Simulation summary

Crystal  Space group  Case  Functional  Result  experiment
Al2PN  R3m  -  DFT-PBEsol  isotropic shear modulus μ (Hill approximation) 51.34 GPa; Young's modulus (Voigt–Reuss–Hill average) 133.6 GPa; elastic modulus C$_{11}$ 173.1 GPa; elastic modulus C$_{12}$ 63.01 GPa; elastic modulus C$_{13}$ 70.00 GPa; elastic modulus C$_{33}$ 277.1 GPa  -
NbAlC2  P3m1  -  PET-OMat-S (machine-learned potential)  isotropic shear modulus μ (Hill approximation) 88.38 GPa; Young's modulus (Voigt–Reuss–Hill average) 230.4 GPa; elastic modulus C$_{11}$ 313.6 GPa; elastic modulus C$_{12}$ 195.7 GPa; elastic modulus C$_{13}$ 96.11 GPa; elastic modulus C$_{33}$ 358.0 GPa  -
Ga2PAs  P3m1  -  PET-OMAD-S (machine-learned potential)  isotropic shear modulus μ (Hill approximation) 40.30 GPa; Young's modulus (Voigt–Reuss–Hill average) 101.5 GPa; elastic modulus C$_{11}$ 131.2 GPa; elastic modulus C$_{12}$ 50.96 GPa; elastic modulus C$_{13}$ 29.47 GPa; elastic modulus C$_{33}$ 148.9 GPa  -
Sn$_{4}$TeSe$_{3}$  Pm-3m  -  DFT-PBEsol  isotropic shear modulus μ (Hill approximation) 28.91 GPa; Young's modulus (Voigt–Reuss–Hill average) 73.82 GPa; Γ-point frequency of the computational cell's topmost phonon branch 117.3 cm-1; polycrystalline Poisson's ratio ν (Hill average) 0.277; longitudinal sound speed in the polycrystalline material 3.842 km s⁻¹; v$_{t}$ (polycrystal) 2.135 km s⁻¹  -
full-Heusler TiRu$_{2}$Al  -  -  PET-OMAD-S (machine-learned potential)  isotropic shear modulus μ (Hill approximation) 96.40 GPa; Young's modulus (Voigt–Reuss–Hill average) 249.7 GPa; elastic modulus C$_{11}$ 336.4 GPa; elastic modulus C$_{12}$ 136.3 GPa; elastic modulus C$_{44}$ 94.05 GPa; polycrystalline Poisson's ratio ν (Hill average) 0.295  -
NiAs-type ScTe  P63/mmc  -  SevenNet-0 (machine-learned potential)  isotropic shear modulus μ (Hill approximation) 23.81 GPa; Young's modulus (Voigt–Reuss–Hill average) 63.59 GPa; elastic modulus C$_{11}$ 77.74 GPa; elastic modulus C$_{12}$ 47.82 GPa; elastic modulus C$_{13}$ 58.99 GPa; elastic modulus C$_{33}$ 109.9 GPa  -
L12 Pt$_{3}$Zn  Pm-3m  -  PET-OMAD-S (machine-learned potential)  isotropic shear modulus μ (Hill approximation) 69.76 GPa; Young's modulus (Voigt–Reuss–Hill average) 188.8 GPa; Γ-point frequency of the computational cell's topmost phonon branch 216.0 cm-1; polycrystalline Poisson's ratio ν (Hill average) 0.353; longitudinal sound speed in the polycrystalline material 4.062 km s⁻¹; v$_{t}$ (polycrystal) 1.937 km s⁻¹  -
barium hexafluorotitanate  R-3m  -  PET-OMAD-S (machine-learned potential)  isotropic shear modulus μ (Hill approximation) 23.95 GPa; Young's modulus (Voigt–Reuss–Hill average) 62.54 GPa; elastic modulus C$_{11}$ 92.36 GPa; elastic modulus C$_{12}$ 40.36 GPa; elastic modulus C$_{13}$ 26.68 GPa; elastic modulus C$_{33}$ 110.2 GPa  -
PtS  P42/mmc  -  DFT-PBEsol  isotropic shear modulus μ (Hill approximation) 33.73 GPa; Young's modulus (Voigt–Reuss–Hill average) 94.10 GPa; elastic modulus C$_{11}$ 210.6 GPa; elastic modulus C$_{12}$ 66.14 GPa; elastic modulus C$_{13}$ 139.6 GPa  -
zinc-blende BeS  F-43m  +3% uniaxial strain along [111]  DFT-PBEsol  isotropic shear modulus μ (Hill approximation) 64.51 GPa; Young's modulus (Voigt–Reuss–Hill average) 156.2 GPa; strain energy E$_{s}$ 7.105 meV/atom; uniaxial stress (+ tensile, − compressive) 5.539 GPa; polycrystalline Poisson's ratio ν (Hill average) 0.210  -
cubic barium fluoride  Fm-3m  -  DFT (LDA)  isotropic shear modulus μ (Hill approximation) 27.08 GPa; Young's modulus (Voigt–Reuss–Hill average) 72.17 GPa; elastic modulus C$_{11}$ 105.1 GPa; elastic modulus C$_{12}$ 55.24 GPa; elastic modulus C$_{44}$ 28.61 GPa; polycrystalline Poisson's ratio ν (Hill average) 0.333  shear modulus = 25.16 GPa (fluorite, single crystal, 295 K, Hill average of single-crystal constants, ultrasonic pulse), Young's modulus = 65 GPa, C11 = 90.4 GPa (fluorite, single crystal), C12 = 41.57 GPa (single crystal, 298 K), C44 = 25.68 GPa (single crystal, 298 K), Poisson's ratio = 0.31 (cubic, 293 K, polycrystal average from single-crystal data)
HfTi$_{3}$N$_{4}$  Pm-3m  -  PET-OMAD-S (machine-learned potential)  isotropic shear modulus μ (Hill approximation) 154.4 GPa; Young's modulus (Voigt–Reuss–Hill average) 383.4 GPa; Γ-point frequency of the computational cell's topmost phonon branch 626.4 cm-1; excess enthalpy over a mechanical mixture of Fm-3m TiN and Fm-3m HfN 27.66 meV/atom; polycrystalline Poisson's ratio ν (Hill average) 0.241; longitudinal sound speed in the polycrystalline material 7.559 km s⁻¹  -
In$_{4}$As$_{3}$Sb  I-42m  -  PET-OMAD-S (machine-learned potential)  isotropic shear modulus μ (Hill approximation) 24.44 GPa; Young's modulus (Voigt–Reuss–Hill average) 63.20 GPa; elastic modulus C$_{11}$ 71.55 GPa; elastic modulus C$_{12}$ 40.50 GPa; elastic modulus C$_{13}$ 40.32 GPa; elastic modulus C$_{33}$ 72.23 GPa  -
cadmium selenide  Cmc2$_{1}$  -  DFT-PBEsol  isotropic shear modulus μ (Hill approximation) 14.95 GPa; Young's modulus (Voigt–Reuss–Hill average) 40.95 GPa; polycrystalline Poisson's ratio ν (Hill average) 0.369; longitudinal sound speed in the polycrystalline material 3.583 km s⁻¹; v$_{t}$ (polycrystal) 1.631 km s⁻¹; Θ$_{D}$ (elastic) 179.7 K  CdSe (P63mc): shear modulus = 15 GPa (polycrystal, 298 K), Young's modulus = 41 GPa (polycrystal, 298 K), Poisson's ratio = 0.37, longitudinal speed of sound = 3.86 km/s (single crystal, 300 K, piezoelectrically active mode), Debye temperature = 180 K; CdSe (hexagonal, class 6mm, P63mc): transverse speed of sound = 1540 m/s, or 1.54 km/s (piezoelectrically stiffened shear mode v4D)
ZB gallium arsenide  -  -  DFT-PBEsol  isotropic shear modulus μ (Hill approximation) 42.96 GPa; Young's modulus (Voigt–Reuss–Hill average) 106.9 GPa; elastic modulus C$_{11}$ 109.7 GPa; elastic modulus C$_{12}$ 49.86 GPa; elastic modulus C$_{44}$ 54.73 GPa  shear modulus = 46.6 GPa, Young's modulus = 117 GPa, C11 = 119 GPa (300 K), C12 = 53.8 GPa (zincblende, 300 K, recommended value), C44 = 59.44 GPa (zincblende, single crystal, 298 K, adiabatic)
KF  Fm-3m  -  PET-OMAD-S (machine-learned potential)  isotropic shear modulus μ (Hill approximation) 17.92 GPa; Young's modulus (Voigt–Reuss–Hill average) 45.14 GPa; elastic modulus C$_{11}$ 66.08 GPa; elastic modulus C$_{12}$ 13.94 GPa; elastic modulus C$_{44}$ 13.88 GPa; polycrystalline Poisson's ratio ν (Hill average) 0.260  shear modulus = 16.7 GPa (rock salt, 295 K, Hill average of single-crystal constants, ultrasonic pulse), Young's modulus = 41 GPa, C11 = 64.85 GPa (B1, single crystal, 298 K, adiabatic), C12 = 15.2 GPa (cubic, single crystal, 295 K), C44 = 12.5 GPa (rocksalt), Poisson's ratio = 0.27 (rock salt, 298 K, Hill average of single-crystal constants, ultrasonic pulse)
Al$_{2}$AsSb  P-4m2  -1% biaxial strain in the (001) plane  DFT-PBEsol  isotropic shear modulus μ (Hill approximation) 33.60 GPa; Young's modulus (Voigt–Reuss–Hill average) 85.88 GPa; elastic modulus C$_{11}$ 117.3 GPa; elastic modulus C$_{12}$ 27.38 GPa; elastic modulus C$_{13}$ 48.02 GPa  -
ScCuS$_{2}$  P3m1  -  PET-OMAD-S (machine-learned potential)  isotropic shear modulus μ (Hill approximation) 39.99 GPa; Young's modulus (Voigt–Reuss–Hill average) 104.8 GPa; elastic modulus C$_{11}$ 155.8 GPa; elastic modulus C$_{12}$ 60.37 GPa; elastic modulus C$_{13}$ 60.10 GPa; elastic modulus C$_{33}$ 155.1 GPa  -
Rb$_{4}$IF$_{3}$  Pm-3m  -  PET-OMAD-S (machine-learned potential)  isotropic shear modulus μ (Hill approximation) 9.71 GPa; Young's modulus (Voigt–Reuss–Hill average) 24.16 GPa; Γ-point frequency of the computational cell's topmost phonon branch 178.8 cm-1; polycrystalline Poisson's ratio ν (Hill average) 0.244; longitudinal sound speed in the polycrystalline material 2.918 km s⁻¹; v$_{t}$ (polycrystal) 1.699 km s⁻¹  -
antifluorite sodium telluride  -  -  DFT-PBEsol  isotropic shear modulus μ (Hill approximation) 11.56 GPa; Young's modulus (Voigt–Reuss–Hill average) 29.13 GPa; elastic modulus C$_{11}$ 34.35 GPa; elastic modulus C$_{12}$ 13.13 GPa; elastic modulus C$_{44}$ 12.24 GPa  -
zinc silicon nitride  P3m1  -  PET-OMAD-S+D3(BJ) (machine-learned potential)  isotropic shear modulus μ (Hill approximation) 94.64 GPa; Young's modulus (Voigt–Reuss–Hill average) 243.7 GPa; elastic modulus C$_{11}$ 330.5 GPa; elastic modulus C$_{12}$ 129.3 GPa; elastic modulus C$_{13}$ 98.65 GPa; elastic modulus C$_{33}$ 408.8 GPa  -
hexagonal niobium diboride  -  -  PET-OMat-S (machine-learned potential)  isotropic shear modulus μ (Hill approximation) 203.0 GPa; Young's modulus (Voigt–Reuss–Hill average) 484.3 GPa; elastic modulus C$_{11}$ 563.9 GPa; elastic modulus C$_{12}$ 87.63 GPa; elastic modulus C$_{13}$ 165.8 GPa; elastic modulus C$_{33}$ 407.5 GPa  Young's modulus = 630 GPa
β-tin(II) telluride  -  at 1.5 GPa  PET-OMAD-S (machine-learned potential)  isotropic shear modulus μ (Hill approximation) 22.05 GPa; Young's modulus (Voigt–Reuss–Hill average) 57.60 GPa; elastic modulus C$_{11}$ 139.6 GPa; elastic modulus C$_{12}$ 4.51 GPa; elastic modulus C$_{44}$ 7.96 GPa; polycrystalline Poisson's ratio ν (Hill average) 0.306  SnTe (Fm-3m) at ambient pressure: shear modulus = 19.7 GPa (ultrasonic pulse echo), Young's modulus = 51.2 GPa (ultrasonic pulse echo), C11 = 109.3 GPa (298 K), C12 = 7.5 GPa (298 K), C44 = 9.69 GPa (298 K), Poisson's ratio = 0.267 (isotropic average of measured elastic constants)
CaGaSiH  P3m1  -  DFT-PBEsol  isotropic shear modulus μ (Hill approximation) 45.25 GPa; Young's modulus (Voigt–Reuss–Hill average) 108.2 GPa; elastic modulus C$_{11}$ 163.9 GPa; elastic modulus C$_{12}$ 46.18 GPa; elastic modulus C$_{13}$ 24.34 GPa; elastic modulus C$_{33}$ 69.56 GPa  -